Computed values

formula & space group & case & theory & result & expt. \\
\hline
wurtzite BP & P63mc & at 7.5 GPa & GFN1-xTB (tight binding) & theoretical E$_g$ (direct) 2.596 eV & BP (F-43m): smallest direct gap = 4.25 eV (film, photo- and electroreflectance) \\
Ga$_3$P$_2$As & P3m1 & (0001) biaxial strain, ε = +1.6% & GLLB-SC & hole eff. mass (directional harmonic avg.) 0.190 m_e & - \\
cubic barium zirconium oxide & Pm$\bar{3}$m & - & PW91 & electron effective mass 0.51 m_e & - \\
Ga3Ni2 & P-3m1 & on the lattice of Al3Ni2 & PBEsol & density of states N(E) averaged over approximately E$_F$ ± 0.2 eV 0.283 states/eV per atom & - \\
HfSnO4 & Cmmm & +1.6% biaxial strain in the (100) plane & GLLB-SC & hole eff. mass (directional harmonic avg.) 2.497 m_e & - \\
Ru2GeSi & Pmn21 & +0.5% biaxial strain in the (001) plane & MACE-MPA-0 (machine-learned potential) & volume 14.5 Å^3/atom & - \\
Al4PAs2Sb & Pmm2 & - & PET-MAD-S 1.6 (machine-learned potential) & G$_H$ 37.73 GPa; polycrystalline Young's modulus (Hill) 94.70 GPa & - \\
Cu$_2$BiBr & P$\bar{6}$m2 & - & PET-OMat-S (machine-learned potential) & ΔH$_f$ 0.09 eV per atom & - \\
Ni6AuCu2Sn3 & Immm & +2% biaxial strain in the (100) plane, other dimensions held & MACE-MPA-0 (machine-learned potential) & energy relative to the unstrained structure 10.68 meV per atom; mean in-plane stress σ$_∥$ (positive = tensile) 5.795 GPa & - \\
cubic perovskite rubidium trifluorocadmate & - & - & PET-MAD-S 1.6 (machine-learned potential) & volume 17.1 Å^3/atom & - \\
Mn$_6$Pt$_5$Ni & Pmmm & - & PBEsol & net magnetization 2.19 μ_B/atom & - \\
AgAuO & Cmme & +2.4% axial strain along [100] at fixed cross-section & PBEsol & hole eff. mass (directional harmonic avg.) 0.293 m_e; energy relative to the unstrained structure 2.752 meV per atom; uniaxial normal stress (compression negative) 2.140 GPa & - \\
indium orthoniobate & Cmc2$_1$ & - & PBE & volume 13.5 Å^3/atom & InNbO4 (P2/c): volume = 11.96 Å³/atom (diffraction) \\
GeSi$_5$ & I$\bar{4}$m2 & (110) biaxial strain, ε = -1% & Tersoff (force field) & energy relative to the unstrained structure 1.854 meV per atom; mean in-plane stress σ$_∥$ (positive = tensile) -1.464 GPa & - \\
orthorhombic nickel monogermanide & - & (001) biaxial strain, ε = -0.75% & PET-OMAD-S (machine-learned potential) & volume 13.0 Å^3/atom & unstrained NiGe (Pnma): volume = 13.40 Å³/atom (diffraction) \\
Sc$_2$PbS$_4$ & Pnma & uniaxially strained by +2% along [001] & PBE & energy relative to the unstrained structure 2.289 meV per atom; uniaxial normal stress (compression negative) 1.737 GPa & - \\